How well do first-principles methods describe KGdP4O12 (C2/c)?

Volume: calculated: r²SCAN 13.26 Å³/atom | experiment: 13.38 Å³/atom (diffraction)